First-principles data

Calculations on orthorhombic Y3NiO6 [Cmc2_1, No. 36] with r²SCAN yield a total magnetic moment per atom of 0.30 μB per atom.

Calculations on monoclinic Li4In3CoO8 [C2/m, No. 12] with r²SCAN yield a total magnetic moment per atom of 0.00 μB per atom.

Calculations on trigonal Cu2CdSnO4 [P-3m1, No. 164] (-0.75% isotropic strain within the (0001) plane) with HSE06 yield a total magnetic moment per atom of 0.07 μB per atom.

Calculations on monoclinic H2PbFe2As2O10 [C2/m, No. 12] with WC yield a total magnetic moment per atom of 0.53 μB per atom.

Experimentally, unstrained Co (P63/mmc) has a saturation moment per atom of 1.715 μB (single crystal, Magnetic balance from -183 degC up). With PBE, we obtain for alpha-cobalt (-1.5% isotropic strain within the (0001) plane) a total magnetic moment per atom of 1.57 μB per atom.

With PBE+U, we obtain for tetragonal BaEu2Ir4Ge16 [I4/mmm, No. 139] a total magnetic moment per atom of 0.60 μB per atom.

Calculations on cubic LaScFe4 [F-43m, No. 216] (ε_[001] = +1%, uniaxial) with PBEsol yield a total magnetic moment per atom of 1.13 μB per atom.

Calculations on orthorhombic FeNiB [Ima2, No. 46] (+1.2% isotropic strain within the (001) plane) with PBE yield a total magnetic moment per atom of 0.83 μB per atom.